First-principles data

Experiment gives KLiTe (P4/nmm) at ambient pressure a volume of 30.12 Å³/atom (diffraction). When KLiTe in P4/nmm (at 2 GPa) is calculated with GGA-PBEsol, the volume is 26.7 Å³/atom.
When antiperovskite potassium auride oxide (ε_biax = -1.5% in the (001) plane) is calculated with PBEsol+D3, the calculated lowest direct bandgap is 0.361 eV.
We ran GGA-PBEsol on HfTaCN in P4/mmm and found that its ΔHf is -1.28 eV per atom.
We ran WC on Bi2Mg2Ca in P-3m1 (P = 1 GPa) (remark: doubtful) and found that its effective mass of electrons is 0.05 mₑ.
When Al2GaNP2 in P3m1 is calculated with GGA-PBEsol, the GH is 51.81 GPa, the Hill Young's modulus EH is 133.2 GPa, the elastic stiffness constant C11 is 172.5 GPa, the elastic stiffness constant C12 is 65.06 GPa, the elastic stiffness constant C13 is 56.89 GPa and the elastic stiffness constant C33 is 231.8 GPa.
We ran PET-OMat-S (machine-learned potential) on HgBeS2 in R3m and found that its ΔHf is -0.45 eV per atom.
When Mo2SiP in P-6m2 is calculated with PET-MAD-S 1.6 (machine-learned potential), the volume is 14.6 Å³/atom.
When NiAs-type SnIr in P6_3/mmc (ε_biax = -0.8% in the (0001) plane) is calculated with PET-OMat-S (machine-learned potential), the E(ε) − E(0) is 1.875 meV atom⁻¹ and the average in-plane stress (tensile positive) is -1.955 GPa.
In experiments on unstrained In (distorted ccp, I4/mmm), the density is 7.31 g/cm³. When indium in I4/mmm (uniaxial strain ∥ [100]: -2.4%) is calculated with GGA-PBEsol, the crystal density is 7.485 g/cc.
When normal spinel magnesium aluminate (ε_biax = -1.5% in the (001) plane) is calculated with GGA-PBEsol (remark: doubtful), the hole effective mass (harmonic mean over directions) is 2.206 mₑ.
When Hg2STe in P3m1 is calculated with GGA-PBEsol, the crystal density is 7.771 g/cc, the ⟨dNN⟩ is 2.618 Å, the cell parameter a is 4.381 Å, the cell parameter along the c axis is 7.210 Å and the Hg-site bond length averaged over the 4 nearest neighbours is 2.695 Å.
We ran PBEsol+D3 on tetragonal magnesium fluoride (under uniaxial strain of +2% in the [001] direction, other dimensions fixed) and found that its hole effective mass (harmonic mean over directions) is 3.040 mₑ, its E(ε) − E(0) is 2.684 meV atom⁻¹ and its stress along the uniaxial loading direction (positive for tension) is 3.708 GPa.
When Pd2AuSbSn in P3m1 is calculated with GGA-PBEsol, the ΔHf is -0.33 eV per atom.
We ran GGA-PBE on GaCuTi2 in I4/mmm (with the lattice vectors of Ti2CuAl) and found that its net spin moment is 0.19 μB per atom.
We ran AM05 on BeLiAs in P4/nmm and found that its calculated lowest direct bandgap is 1.246 eV.
We ran GGA-PBEsol on Mo2WNb in Fm-3m and found that its bulk modulus B0 is 269 GPa.
When ZrC (Fm-3m) is measured, the volume is 12.98 Å³/atom (298 K, diffraction). When rock-salt zirconium carbide in Fm-3m is calculated with GGA-PBE, the volume is 13.0 Å³/atom.
In experiments on FeVSb (half-Heusler, F-43m) at ambient pressure, the thermal conductivity is 13 W/(m K) (298 K). When FeVSb in F-43m (P = 8 GPa) is calculated with GGA-PBEsol, the lowest optical phonon frequency at Γ (imaginary shown as negative) is 242.6 1/cm, the isotropic average of the lattice thermal conductivity tensor at room temperature is 30.65 W m⁻¹ K⁻¹ and the average lattice thermal conductivity of the isotopically pure crystal at room temperature is 31.09 W m⁻¹ K⁻¹.
When NbAlN2 in P3m1 is calculated with r²SCAN, the crystal density is 5.130 g/cc, the ⟨dNN⟩ is 1.943 Å, the cell parameter a is 3.145 Å, the cell parameter along the c axis is 5.588 Å and the Nb-site bond length averaged over the 4 nearest neighbours is 2.084 Å.
We ran r²SCAN on rock-salt scandium monoselenide and found that its density of electronic states g(E) within roughly 0.2 eV on either side of the Fermi level is 0.602 states/eV per atom, its ⟨vF⟩ is 6.649 10⁵ m/s, its orientationally averaged unscreened plasma frequency is 6.022 eV and its directionally averaged resistivity–mean free path product is 9.534 10⁻¹⁶ Ω m².
Experimentally, PbTe (Fm-3m) has a volume of 33.61 Å³/atom (298 K, diffraction). We ran PET-OMAD-S (machine-learned potential) on altaite (lead telluride) and found that its volume is 33.4 Å³/atom.
We ran GGA-PBEsol on titanium diantimonide in I4/mcm (ε_biax = +1% in the (001) plane) (remark: doubtful) and found that its density of electronic states g(E) within roughly 0.2 eV on either side of the Fermi level is 0.285 states/eV per atom.
When NbTa2B6 in R-3m is calculated with PET-OMAD-S (machine-learned potential), the volume is 9.1 Å³/atom.
We ran SCAN on Pb3SrTe4 in Pm-3m and found that its effective mass of electrons is 0.14 mₑ.
When K8SeS3 in Pm-3m is calculated with GGA-PBEsol, the ΔHf is -1.08 eV per atom.
Experimentally, unstrained Cu (Fm-3m) has a band gap of 0 eV (a metal, no gap). When copper in Fm-3m (under uniaxial strain of +3% in the [111] direction, other dimensions fixed) is calculated with GGA-PBE, the calculated electronic band gap is 0.00 eV.
We ran GGA-PBEsol on CuLi2Sb in F-43m (uniaxial strain ∥ [111]: +2%) and found that its hole effective mass (harmonic mean over directions) is 0.139 mₑ, its E(ε) − E(0) is 2.360 meV atom⁻¹ and its stress along the uniaxial loading direction (positive for tension) is 2.564 GPa.
When MoTiC2 in R-3m (on the lattice of MoVC2) is calculated with r²SCAN, the density of electronic states g(E) within roughly 0.2 eV on either side of the Fermi level is 0.298 states/eV per atom and the ⟨vF⟩ is 5.807 10⁵ m/s.
We ran GGA-PBEsol on CsCl-type GaCo (with the lattice vectors of CoAl) and found that its calculated electronic band gap is 0.00 eV.
When Al2PSb in P-4m2 (uniaxial strain ∥ [001]: -0.75%) is calculated with GGA-PBEsol, the longitudinal sound speed in the polycrystalline material is 5.742 km s⁻¹, the polycrystalline shear wave velocity is 3.197 km s⁻¹ and the Debye temperature from elastic constants is 365.5 K.
When unstrained SiO2 (P3221) is measured, the volume is 12.56 Å³/atom (298 K, diffraction). When beta-cristobalite silica in I-42d (ε_biax = +2% in the (001) plane) is calculated with rSCAN, the volume is 15.4 Å³/atom.
We ran r²SCAN on fcc iridium (P = 4 GPa) and found that its density of electronic states g(E) within roughly 0.2 eV on either side of the Fermi level is 0.879 states/eV per atom and its ⟨vF⟩ is 8.183 10⁵ m/s.